Simulation summary

formula, space group, system, experiment, theory, remark, result
Ba2TiRuO6, Amm2, -, -, DFT (PBE), -, DOS within ~0.2 eV of EF 0.381 states/eV per atom; spin polarisation of the electronic states near the Fermi level 17.19 %
Sr2ScTaO6, C2/c, +1% isotropic strain within the (001) plane, -, PBE0, -, theoretical energy gap 5.81 eV
layered hexagonal scandium nitride, -, -, ScN (Fm-3m): volume = 10.94 Å³/atom (diffraction), revTPSS, -, cell volume per atom 13.6 Å³ per atom
Zr3Si3N8, P-6, -, -, PET-OMAD-S (machine-learned potential), without LO-TO splitting, ω_max(Γ) 942 1/cm
TiW4, C2/m, -, -, PET-OMat-S (machine-learned potential), -, K0 251 GPa
Gd3In4Si, I4/mcm, -, -, PBE+U, -, lattice parameter a 8.367 Å; c-axis lattice parameter 11.71 Å
CuInSSe, Pmm2, uniaxially strained by -1.5% along [100], -, DFT (PBEsol), -, strain energy per atom 1.117 meV per atom; axial stress under uniaxial loading (tensile positive) -0.973 GPa
MgCdZn8O10, P3m1, +2% axial strain along [1-100] at fixed cross-section, -, MACE-MPA-0 (machine-learned potential), -, strain energy per atom 2.680 meV per atom; axial stress under uniaxial loading (tensile positive) 3.318 GPa
InNaO, P4/mmm, -, -, PW91, -, ΔEf -1.03 eV per atom
InAl3As4, P-43m, -, -, GLLB-SC, -, directionally averaged hole effective mass (harmonic mean) 0.245 m₀
SnGeSi, P3m1, uniaxially strained by -2% along [11-20], -, PET-OMAD-S (machine-learned potential), -, strain energy per atom 2.763 meV per atom; axial stress under uniaxial loading (tensile positive) -1.733 GPa
trigonal selenium, -, +2% axial strain along [0001] at fixed cross-section, "unstrained Se (trigonal, P3121): hole mass = 1.4 m_e (density-of-states)", optB88-vdW, -, directionally averaged hole effective mass (harmonic mean) 0.288 m₀; strain energy per atom 2.593 meV per atom; axial stress under uniaxial loading (tensile positive) 1.685 GPa
Au2CuSn3, C2/m, -, -, DFT (PBEsol), doubtful: it includes the strain energy of another functional's geometry, ΔEf -0.17 eV per atom
LiHTe, Pmc2_1, -, -, SevenNet-0 (machine-learned potential), -, arithmetic mean of the Voigt and Reuss shear moduli 8.86 GPa; Hill-averaged Young's modulus 22.95 GPa; isotropic Poisson ratio (VRH) 0.294; vL (polycrystal) 2.973 km s⁻¹; polycrystalline transverse sound velocity 1.605 km s⁻¹; θD^el 190.9 K
TaTi2N3, Cm, -, -, DFT (r2SCAN), -, average nearest-neighbor distance at the 6-coordinate Ti site 2.173 Å
RePtS2Te2, Imm2, -1% isotropic strain within the (100) plane, -, DFT (PBEsol), -, DOS within ~0.4 eV of EF 0.474 states/eV per atom; strain energy per atom 1.184 meV per atom; average in-plane stress (tensile positive) -0.796 GPa